DFT results

magnesium cadmium zinc oxide (Mg3CdZn2O6) (Cm, no. 8), neutral antisite Mg on the Zn sublattice (Mg_{Zn}) (site 2 of 2), 36-atom host supercell by HSE06@PBE => calculated widest gap near the Fermi level 3.035 eV, calculated gap between filled and empty levels 3.035 eV
scandium indium gallium nitride (Sc2InGaN4) (Pmm2, no. 25) by GGA-PBEsol => calculated band gap 1.55 eV
niobium molybdenum selenide (NbMo3Se8) (Imm2, no. 44), W replacing Mo (W_{Mo}) (site 2 of 2), site fraction 1/6 by GFN1-xTB (tight binding) (remark: doubtful: the average over energy may be far from the value at the Fermi level itself, and can even change the other way) => density of states within about 0.4 eV of the Fermi level 0.301 states/eV per atom
InAlP2 (P3m1), (11-20) surface, 8.0 Å film by HSE06 => calculated band gap 2.46 eV [measured: In0.5Al0.5P (zincblende random alloy, F-43m): smallest direct gap = 2.6 eV (film, low-temperature optical absorption)]
indium aluminum phosphide (InAl2P3) (Imm2, no. 44), neutral antisite Al on the In sublattice (Al_{In}), 30-atom host supercell by HSE06@PBE => calculated widest gap near the Fermi level 2.277 eV, calculated gap between filled and empty levels 2.277 eV
intermetallic NiAl3 (Cmmm, no. 65) by GGA-PBEsol => density of states within about 0.4 eV of the Fermi level 0.427 states/eV per atom
Sr3Sn2O7 (Cmcm), Nb substituting for Sn, 1 in 4 by r²SCAN => substitution energy -2.65 eV
LiI (P63mc), (10-10) surface, 4.0 Å film by PBE+D2 (remark: doubtful: it includes the strain energy of another functional's geometry) => surface energy 0.21 J/m2